Simulation summary

PET-OMAD-S (machine-learned potential) gives Cd5S3Se2 (Cm) an average volume per atom of 26.0 A^3/atom.
SevenNet-0 (machine-learned potential) predicts that Pd₂CoNiO₄ (P2/m) has an average volume per atom of 11.9 A^3/atom.
PBEsol predicts that rutile tin(IV) oxide (-2% uniaxial strain parallel to [001]) has an average volume per atom of 12.1 A^3/atom. In the lab, unstrained SnO2 (P42/mnm) shows a volume of 11.92 Å³/atom (diffraction).
LDA gives OsCoSb₄ (P2/m) ((001) biaxial strain, ε = -1%) an average volume per atom of 19.8 A^3/atom.
PBEsol predicts that Ti₃Nb₂N₅ (R3̄m) ((101̄0) biaxial strain, ε = +1.6%) has an average volume per atom of 10.0 A^3/atom.
vdW-DF2 gives silicon(IV) oxide (P6₂22) (+0.5% uniaxial strain parallel to [0001]) an average volume per atom of 14.4 A^3/atom. Experimentally, unstrained SiO2 (P6222) has a volume of 13.23 Å³/atom (diffraction).
PBE+D3(BJ) predicts that ordered TiS₀.₂SeTe₀.₈ (P3m1) has an average volume per atom of 22.3 A^3/atom.
PET-OMAD-S (machine-learned potential) gives LiNbSe₃ (R3̄c) (at a pressure of 16 GPa) an average volume per atom of 18.2 A^3/atom.